Hf6PtAl2 (P-62m): calculated and measured properties

Lattice constant c. Calculations give 3.338 Å with r2SCAN. Experiment gives 3.344 Å (polycrystal, X-ray powder diffraction).

Lattice constant a. Calculations give 7.917 Å with r2SCAN. Measurements give 7.905 Å (polycrystal, X-ray powder diffraction).